PET-OMAD-S (machine-learned potential) run on SrCu2S2 (P-3m1) finished: atomic volume = 18 Å^3/atom
r2SCAN+D3(BJ) run on C5H6N2O4 (P-1), under 3 GPa finished: atomic volume = 8 Å^3/atom [lab value: C5H6N2O4 (P-1) at ambient pressure: volume = 9.88 Å³/atom (293 K, diffraction)]
r²SCAN run on Hf5TaAg2 (P-4m2), under uniaxial strain of -2.4% in the [001] direction finished: atomic volume = 20 Å^3/atom
r²SCAN run on Cu2Sn3Pb (Pn-3m) finished: atomic volume = 23 Å^3/atom
N12 run on AgAlO2 (I-42d) finished: atomic volume = 12 Å^3/atom [lab value: AgAlO2 (P63/mmc): volume = 11.09 Å³/atom (diffraction)]
GGA-PBEsol run on Nb4W2Mo3 (P-3m1), (0001) biaxial strain, ε = -0.5% finished: atomic volume = 16 Å^3/atom
GGA-PBEsol run on GeSe2 (P4_12_12) finished: atomic volume = 26 Å^3/atom
PET-OMat-S (machine-learned potential) run on Bi2SbS4 (Imma), under uniaxial strain of +2% in the [100] direction finished: atomic volume = 27 Å^3/atom
HSE06+D3 run on C4H9PO4S (Pc) finished: atomic volume = 11 Å^3/atom
r²SCAN run on Al5N3PAs (R3m) finished: atomic volume = 14 Å^3/atom
SevenNet-l3i5 (machine-learned potential) run on Ge5Si4C (Imm2), (001) biaxial strain, ε = -0.5% finished: atomic volume = 20 Å^3/atom
GGA-PBEsol run on Ti3SnO8 (Immm) finished: atomic volume = 11 Å^3/atom
HSE03 run on Sr2LiAgIn4Si2 (Amm2) finished: atomic volume = 24 Å^3/atom
r²SCAN run on Cd2V3O8 (C2/m) finished: atomic volume = 12 Å^3/atom
PET-OMat-S (machine-learned potential) run on AgCu7 (P-6m2) finished: atomic volume = 14 Å^3/atom
SG4 run on NbMo2Pt2Al4 (C222), at 4 GPa finished: atomic volume = 15 Å^3/atom
HSE run on KIF (I4/mmm) finished: atomic volume = 28 Å^3/atom
AM05 run on SnBi2HfO6 (R3) finished: atomic volume = 16 Å^3/atom
GGA-PBEsol run on AgCO3 (R-3c), (0001) biaxial strain, ε = +1% finished: atomic volume = 11 Å^3/atom
GGA-PBEsol run on Cs6OSe2 (P-3m1), at 1.5 GPa finished: atomic volume = 34 Å^3/atom
PET-OMat-S (machine-learned potential) run on UBC (Cmcm), (001) biaxial strain, ε = +2.4% finished: atomic volume = 12 Å^3/atom
MACE-MPA-0 (machine-learned potential) run on Fe5Co6In (Immm) finished: atomic volume = 12 Å^3/atom
GGA-PBEsol run on PbCd4S3Se2 (R3m) finished: atomic volume = 28 Å^3/atom
rVV10 run on ordered MoSe1.5Te0.5 (R3m) finished: atomic volume = 23 Å^3/atom
r²SCAN run on Hf4Nb4Mo (I4/mmm), under uniaxial strain of -2.4% in the [100] direction finished: atomic volume = 19 Å^3/atom
GGA-PBEsol run on Cs2KRbMg2Cd2Sb4 (Fmm2), under uniaxial strain of +2.4% in the [100] direction finished: atomic volume = 34 Å^3/atom
r2SCAN+rVV10 run on AsSeBr (P3m1) finished: atomic volume = 26 Å^3/atom
PET-OMat-S (machine-learned potential) run on Ti4TaCu5 (P4/mmm) finished: atomic volume = 15 Å^3/atom
GGA-PBEsol run on V6GaFe (Pm-3) finished: atomic volume = 13 Å^3/atom
r²SCAN run on Cu4Ag2Al9 (C2/m) finished: atomic volume = 15 Å^3/atom
SevenNet-0 (machine-learned potential) run on PdCuAsSeS (Cmc2_1) finished: atomic volume = 19 Å^3/atom
GGA-PBEsol run on cubic K2SnCl6 (Fm-3m), under uniaxial strain of -0.75% in the [110] direction finished: atomic volume = 27 Å^3/atom [lab value: unstrained K2SnCl6 (Fm-3m): volume = 27.64 Å³/atom (diffraction)]